Calculations on a (0001) slab of Ag (roughly 7 angstroms thick) with r2SCAN yield a work function of 4.45 eV.
Calculations on Sb incorporated on the Si sublattice (site 2 of 5) in SnSi5C6 (P3m1) (sublattice concentration 1/20) with r2SCAN (remark: doubtful) yield a net spin moment of the cell of 0.250 μB and a largest spin moment on one atom of 0.010 μB.
Calculations on the LaPd2Ge2 (1 0 0) surface (I4/mmm) (8.8 Å thick film) with PET-MAD-S 1.6 (machine-learned potential) yield a surface energy of 1.24 J/m².
With HSE06, we obtain for a neutral vacant Hf site in HfZrO4 (P-4m2) (simulation box of 24 atoms) (remark: doubtful) a theoretical widest gap near the Fermi level of 2.278 eV.
Calculations on ZrSi2O6 (C222) with rigid-ion Morse (force field) yield a volume of 17.7 Å³ per atom.
Calculations on a neutral vacant Mo site (next to 3 C) in Mo4AlCP2 (P-3m1) (simulation box of 32 atoms) with LDA yield a density of states within about 0.4 eV of the Fermi level of 0.681 states/eV per atom.
With PW91, we obtain for the MgZnO2 (1 0 0) surface (Pmn21) (9.8 Å thick film) an electron affinity of 3.42 eV.
Calculations on a neutral vacant Ni site in pyrite-type NiAs2 (Pa-3) (simulation box of 24 atoms) with LDA yield a density of states within about 0.4 eV of the Fermi level of 0.436 states/eV per atom.
With HSE06, we obtain for the Si (1 1 1) surface (12.6 Å film with H-terminated surfaces) a theoretical band gap of 1.66 eV. Experimentally, bulk Si (diamond structure, Fd-3m) has a band gap of 1.1 eV (0 K).
Calculations on the TiTaGe2 (0 1 0) surface (Amm2) (8.9 Å thick film) with PBE yield a density of states within about 0.2 eV of the Fermi level of 0.774 states/eV per atom.
With PBE, we obtain for Ni2GeSi (P21/m) a volume of 13.0 Å³ per atom.
Calculations on the InGa4As5 (1 0 0) surface (Imm2) (6.2 Å thick film) with WC yield an electron affinity of 4.55 eV.
With PET-OMat-S (machine-learned potential), we obtain for In2GaP3 (Imm2) a formation energy of -0.28 eV per atom.
With WC, we obtain for Nb substituting for Mo in WMoO6 (P4mm) (1 in 4) a substitution energy of -0.90 eV.
With LDA, we obtain for the InCu3O2 (0001) surface (R-3m) (13.0 Å thick film) (remark: doubtful: it includes the strain energy of another functional's geometry) a surface energy of 0.20 J/m².
Calculations on a sheet of BiAs2Sb3Se4Te5 with vdW-DF-C09 (remark: doubtful) yield an ionization energy of 4.79 eV.
With LDA, we obtain for the γ-TaNO (1 1 0) surface (11.1 Å thick film) (remark: doubtful: it includes the strain energy of another functional's geometry) a surface energy of 1.19 J/m².
With LDA, we obtain for Co incorporated on the Ru sublattice in Ru2Ni (P-3m1) (with 25% cobalt) a density of states within about 0.4 eV of the Fermi level of 1.386 states/eV per atom, a spin polarisation near the Fermi level of -8.63 %, a net spin moment of the cell of 1.637 μB and a largest spin moment on one atom of 1.292 μB.
With WC, we obtain for the (110) surface of YPbPSe (P4/mmm) (11.8 Å film) (remark: doubtful: it includes the strain energy of another functional's geometry) a surface energy of 0.46 J/m².
With LDA, we obtain for InGa3Sb4 (P-43m) a bulk modulus of 53 GPa.
With PBEsol, we obtain for the rocksalt CaTe (0 0 1) surface (Fm-3m) (9.4 Å thick film) an electron affinity of 2.98 eV. Experimentally, CaTe (Fm-3m) has an electron affinity of 3.53 eV (temperature dependence of conductivity and thermionic emission).
With MACE-MPA-0+D3(BJ) (machine-learned potential), we obtain for Se incorporated on the S sublattice (site 3 of 6) in HgZnS2 (Cm) (sublattice concentration 1/18) a substitution energy of 0.13 eV.
Calculations on a neutral Al vacancy (site 2 of 5) in GaAl5P3As3 (P3m1) (48-atom cell) with r2SCAN (remark: doubtful: the moment doesn't fit the electron count, so bands are partly filled on this k-mesh) yield a net spin moment of the cell of 1.736 μB and a largest spin moment on one atom of 0.205 μB.
Calculations on the In2CO (11-20) surface (R3m) (9.2 Å thick film) with r2SCAN (remark: doubtful: it includes the strain energy of another functional's geometry) yield a surface energy of 1.02 J/m².